DFT results

## zinc-blende InP
PBE+D3 results
theoretical lowest direct band-gap energy E_dir: 0.576 eV
measured: band gap 1.34 eV (zincblende, 300 K)

## cubic CsPbBr3, (111) plane strained biaxially by -1.5%
HSE06@PBE results
theoretical lowest direct band-gap energy E_dir: 1.865 eV

## Ge4SSe3 [Pm]
HSE06@PBE results
theoretical lowest direct band-gap energy E_dir: 1.447 eV

## Na3AsS4 [P-42_1c]
HSE06@PBE results
theoretical lowest direct band-gap energy E_dir: 2.536 eV

## Zn5C2Te [P-62m], (0001) plane strained biaxially by -2%
PBE+D3 results
remark: doubtful: the gap is so narrow that the bands may be crossed or inverted
theoretical lowest direct band-gap energy E_dir: 0.506 eV

## ScInN2 [Cm], shear strain of +1.2% between the [001] and [010] directions
PBE results
theoretical lowest direct band-gap energy E_dir: 1.471 eV

## SiC [P3m1], (0001) plane strained biaxially by -1.5%
PBEsol results
theoretical lowest direct band-gap energy E_dir: 2.745 eV
measured: unstrained SiC (3C, F-43m): smallest direct gap 6.0 eV (298 K)

## HfSiO4 [I4_1/amd], shear strain of +3% between the [110] and [001] directions
SCAN results
theoretical lowest direct band-gap energy E_dir: 6.335 eV

## Ge2SiN4 [I-42d], +2% biaxial (001) strain at constant perpendicular cell length
r2SCAN results
theoretical lowest direct band-gap energy E_dir: 2.752 eV

## Ti2Pt2SiGe [P-4m2]
optB88-vdW results
theoretical lowest direct band-gap energy E_dir: 0.971 eV

## hexagonal La2O2S [P-3m1], +1.5% biaxial strain in the (0001) plane
GW (G0W0 from PBE) results
theoretical lowest direct band-gap energy E_dir: 5.357 eV

## ZrTiO4 [I-4m2]
PBE0 results
theoretical lowest direct band-gap energy E_dir: 4.814 eV
measured: ZrTiO4 (alloy, Pbcn): band gap 3.65 eV (diffuse reflectance at room temperature)

## rhombohedral KNbO3 [R3m]
GW (G0W0 from PBE) results
theoretical lowest direct band-gap energy E_dir: 4.781 eV

## Cs2ZrCl6 [Fm-3m]
PBEsol results
theoretical lowest direct band-gap energy E_dir: 3.666 eV
measured: Cs2ZrCl6 (Fm-3m): optical gap 4.77 eV (nanostructure, UV-visible absorption onset)

## Ge3Si7 [Cm], (100) plane strained biaxially by -1%
PBE0@PBE results
theoretical lowest direct band-gap energy E_dir: 2.039 eV

## LiCaAlF6 [P-31c]
LDA+U results
theoretical lowest direct band-gap energy E_dir: 7.935 eV
measured: band gap 12.65 eV (single crystal, synchrotron VUV reflection and luminescence excitation spectra)

## K2AgTlF6 [Fm-3m]
HSE06@PBE results
theoretical lowest direct band-gap energy E_dir: 1.835 eV

## wurtzite AlAs [P63mc], on the lattice of GaAs
PBEsol results
theoretical lowest direct band-gap energy E_dir: 1.615 eV
measured: unstrained AlAs (F-43m): smallest direct gap 3.13 eV (Γ point)

## Cd3BeS3Se [R3m]
HSE06@PBE results
theoretical lowest direct band-gap energy E_dir: 2.408 eV

## Ba2ZrTiO6 [Fm-3m], uniaxial [001] strain of -1.2%
PBE results
theoretical lowest direct band-gap energy E_dir: 2.325 eV

## Mg2CdZnS4 [P3m1], same cell size and shape as Mg2CdZnSe4
PBE results
theoretical lowest direct band-gap energy E_dir: 1.631 eV

## BiAlO3 [P6_3/mmc]
HSE06@PBE results
theoretical lowest direct band-gap energy E_dir: 2.822 eV

## In3AlO6 [R32]
PBEsol results
theoretical lowest direct band-gap energy E_dir: 1.794 eV

## LiOH [P4/nmm], uniaxial [100] strain of -1.5%
GW (G0W0 from PBE) results
theoretical lowest direct band-gap energy E_dir: 7.511 eV

## Ga3AlN4 [Cm], uniaxial [001] strain of -2.4%
HSE06@PBE results
theoretical lowest direct band-gap energy E_dir: 3.712 eV
measured: Ga3AlN4 (alloy, P63mc): band gap 3.95 eV (film, 106 nm, 300 K, spectroscopic ellipsometry)

## Zn2SSe [P3m1], (0001) plane strained biaxially by -1%
PW91 results
theoretical lowest direct band-gap energy E_dir: 1.440 eV

## PbSO3 [P21/m]
HSE06@PBE results
remark: doubtful: the step to a band edge, which was taken from another method's bands, may not hold here
theoretical lowest direct band-gap energy E_dir: 4.426 eV

## Al3B5N8 [Pmm2], at a pressure of 4 GPa
HSE06@PBE results
theoretical lowest direct band-gap energy E_dir: 3.990 eV

## HfSnS4, atomically thin sheet
HSE06@PBE results
theoretical lowest direct band-gap energy E_dir: 1.851 eV

## PbFCl-type BaFBr, uniaxial [110] strain of +1.2%
PBE results
theoretical lowest direct band-gap energy E_dir: 4.834 eV
measured: unstrained BaFBr (P4/nmm): band gap 8.3 eV (excitation spectrum threshold)

## AuCuBr2 [P3m1], same cell size and shape as AuCuCl2
PBEsol0 results
theoretical lowest direct band-gap energy E_dir: 1.402 eV

## tetragonal PbTiO3, +2% biaxial (110) strain at constant perpendicular cell length
mBJ results
theoretical lowest direct band-gap energy E_dir: 3.152 eV